Simulation summary

In the lab, Y2Si2O7 (P21/m) shows a = 5.036, b = 8.065, c = 7.327 Å (single crystal, single-crystal X-ray diffraction, on the paper's own axes). In the lab, unstrained Y2Si2O7 (phase not stated) shows a density of 4.06 g/cm³. Within r²SCAN, monoclinic Y2Si2O7 (YPS) [P21/m] (+1% biaxial strain parallel to (010)) is found to have a lattice constant a of 5.092 Å, a lattice constant b of 8.008 Å, a lattice constant c of 7.417 Å, a density of 4.015 g/cm³, a mean distance to the nearest neighbour of 1.729 Å and a shortest distance from O to its first shell of neighbours of 1.610 Å.

monoclinic Ti5Mg2 [C2/m] was studied in PET-OMat-S (machine-learned potential), where its bulk modulus equals 75 GPa.

Within rMS-RPBEl, tetragonal Fe3CoAl4 [P4/mmm] (at 2 GPa) is found to have a magnetic moment of 0.22 μB per atom.

cubic AlYZn2 [Fm-3m] was studied in GGA-PBEsol, where its density equals 5.768 g/cm³, its mean distance to the nearest neighbour equals 2.846 Å, its lattice constant a equals 6.573 Å and its mean distance from the Zn site to its 8 nearest neighbours equals 2.846 Å.

Au4In [Imma] was studied in r²SCAN, where its formation energy equals -0.09 eV per atom.

Sc2MoS [R-3m] was studied in r2SCAN+SOC, where its density of states within about 0.2 eV of the Fermi level equals 0.704 states/eV per atom, its largest spin moment on one atom equals 0.724 μB and its largest orbital moment on one atom, in size equals 0.016 μB.

tetragonal FeAlGe [I4mm] was studied in HSE06, where its formation energy equals 0.09 eV per atom.

rhombohedral Sr2AuO2I [R-3m] was studied in r²SCAN, where its elastic constant C33 equals 83.14 GPa, its elastic constant C44 equals 13.50 GPa, its Poisson's ratio (Hill average) equals 0.335, its longitudinal speed of sound in a polycrystal equals 3.530 km/s, its transverse speed of sound in a polycrystal equals 1.757 km/s and its elastic Debye temperature equals 200.8 K.

Within r2SCAN+rVV10, trigonal Hf2CoCu3Al2 [P3m1] (-0.8% [11-20] uniaxial strain) is found to have a density of states within about 0.2 eV of the Fermi level of 0.478 states/eV per atom, an energy relative to the unstrained cell of 0.636 meV/atom and a uniaxial stress, positive in tension of -1.759 GPa.

Within HSE06, monoclinic ZnN6 [C2] (+2.4% biaxial strain parallel to (010)) is found to have a calculated band gap of 5.04 eV.

Within HSE06, tetragonal SrLa2Te2F4 [I4/mmm] (-1% [001] uniaxial strain) is found to have a calculated band gap of 1.37 eV.

Within HSE06, cubic Pb2CoNbO6 [Fm-3m] (remark: doubtful: two programs disagree under PBEsol) is found to have a calculated smallest direct gap of 2.663 eV.